Simulation summary

monoclinic Ba₂Sn₃O₈ in No. 12 (+0.75% biaxial strain in the (001) plane) was studied in HISS, where its calculated minimum vertical band gap equals 5.393 eV, its strain energy per atom equals 0.819 meV/atom and its average in-plane normal stress (+ tensile, − compressive) equals 1.090 GPa.

Within HSE06, tetragonal Sr₄AsBiO in No. 107 is found to have a calculated minimum vertical band gap of 1.764 eV.

tetragonal Na₂InGaTe₄ in No. 82 (at 8 GPa) was studied in MS0, where its calculated minimum vertical band gap equals 0.752 eV.

orthorhombic BTe in No. 42 was studied in HSE06+D3, where its calculated minimum vertical band gap equals 3.231 eV.

monoclinic RbTlSb₂S₄ in No. 5 was studied in r²SCAN, where its calculated minimum vertical band gap equals 1.609 eV.

Within HSE06, CdGa4P4Se in R3m (+1% uniaxial strain along [0001], other dimensions held) is found to have a calculated minimum vertical band gap of 2.056 eV.

Within HSE06, c-BN (-2.4% uniaxial strain along [001]) is found to have a calculated minimum vertical band gap of 10.34 eV. Measurements on BN (hexagonal (layered), P63/mmc) find a smallest direct gap of 6.42 eV (film, 300 K, photocurrent excitation spectroscopy).

Cd3Be2SeTe4 in I-4m2 was studied in r²SCAN+rVV10, where its calculated minimum vertical band gap equals 1.445 eV.

monoclinic Ba₂Y₂Ag₂SeS₅ in No. 8 (on the lattice of Ba2La2Ag2SeS5) was studied in TM, where its calculated minimum vertical band gap equals 1.288 eV.

Within HSE06, orthorhombic Zn₃Se₂Te in No. 44 is found to have a calculated minimum vertical band gap of 2.097 eV.

trigonal Sc₂InY₃N₆ in No. 164 was studied in r²SCANh, where its calculated minimum vertical band gap equals 2.134 eV.

monoclinic GeSiN₂O in No. 9 (on the lattice of TiSiN2O) was studied in HSE06, where its calculated minimum vertical band gap equals 4.581 eV.